Mg substituting for In (site 1 of 3) in In5Al2Sb7 (P1) (1 in 10) was studied in DFT-PBEsol, where its calculated widest gap near the Fermi level equals 0.252 eV and its calculated gap between filled and empty levels equals 0.000 eV.

A Ga_In center in β-InSe (site fraction 1/16) was studied in HSE06+D3(BJ), where its calculated widest gap near the Fermi level equals 1.256 eV and its calculated gap between filled and empty levels equals 1.256 eV. In experiments on undoped InSe (P63/mmc), the band gap is 1.27 eV (300 K, optical absorption).

Within hybrid DFT (HSE06), Si substituting for Ga in GaAl3N3P (Pm) (1 in 4) is found to have a calculated widest gap near the Fermi level of 1.102 eV and a calculated gap between filled and empty levels of 0.000 eV.

Within hybrid DFT (HSE06), a P_N center (site 2 of 2) in beta-Ge₃N₄ (P6₃/m, no. 176) (site fraction 1/24) is found to have a calculated widest gap near the Fermi level of 2.164 eV and a calculated gap between filled and empty levels of 2.164 eV.

A Pb_Au center in K₃NaAu₂Sb₂ (Pm, no. 6) (site fraction 1/8) was studied in hybrid DFT (HSE06), where its calculated widest gap near the Fermi level equals 0.405 eV and its calculated gap between filled and empty levels equals 0.000 eV.

Within hybrid DFT (HSE06), a neutral Frᵢ center in Fr₂ZnSe₂ (Ibam, no. 72) (supercell size: 30 atoms) is found to have a calculated widest gap near the Fermi level of 2.391 eV and a calculated gap between filled and empty levels of 0.000 eV.

Within LDA (VWN), Ge₂As₂Te₅ (P3̄m1, no. 164) is found to have a calculated widest gap near the Fermi level of 0.292 eV and a calculated gap between filled and empty levels of 0.292 eV.

KAcCl₄ (P4/mmm, no. 123) was studied in HISS, where its calculated widest gap near the Fermi level equals 6.426 eV and its calculated gap between filled and empty levels equals 6.426 eV.

A neutral N interstitial in In6GaAlN8 (Pm) (32-atom cell) was studied in DD-PBE0, where its calculated widest gap near the Fermi level equals 0.314 eV, its calculated gap between filled and empty levels equals 0.314 eV, its net spin moment of the cell equals 1 μB and its largest spin moment on one atom equals 0.324 μB.

Within DFT (r2SCAN), a Sb_Bi center in Cs₂InBiI₆ (R3̄, no. 148) (site fraction 1/4) is found to have a calculated widest gap near the Fermi level of 0.925 eV and a calculated gap between filled and empty levels of 0.925 eV.

In8P5As3 (Cm) was studied in evGW@r²SCAN, where its calculated widest gap near the Fermi level equals 0.767 eV and its calculated gap between filled and empty levels equals 0.767 eV.

A Pd_Al center in 2H delafossite AgAlO₂ (site fraction 1/8) was studied in hybrid DFT (HSE06), where its calculated widest gap near the Fermi level equals 1.459 eV. Experiment gives undoped AgAlO2 (orthorhombic β, Pna21) a band gap of 2.95 eV.

InGa₄Al₂N₇ (Cm, no. 8) was studied in TASK, where its calculated widest gap near the Fermi level equals 1.961 eV and its calculated gap between filled and empty levels equals 1.961 eV.

Within DFT (LDA), a neutral V_Cu center in BaCuPS₄ (I4̄, no. 82) (supercell size: 28 atoms) is found to have a calculated widest gap near the Fermi level of 2.063 eV and a calculated gap between filled and empty levels of 0.000 eV.

A N_O center (5-fold site) in Na₂AuCoO₄ (Amm2, no. 38) (site fraction 1/16) was studied in HISS (remark: not the ground state), where its calculated widest gap near the Fermi level equals 3.808 eV, its calculated gap between filled and empty levels equals 3.808 eV, its net spin moment of the cell equals 9 μB and its largest spin moment on one atom equals 1.885 μB.

A Bi_Te center (site 1 of 2) in Li₂In₂STe₃ (C2, no. 5) (site fraction 1/12) was studied in hybrid DFT (HSE06), where its calculated widest gap near the Fermi level equals 1.122 eV, its calculated gap between filled and empty levels equals 1.122 eV, its net spin moment of the cell equals 1 μB and its largest spin moment on one atom equals 0.391 μB.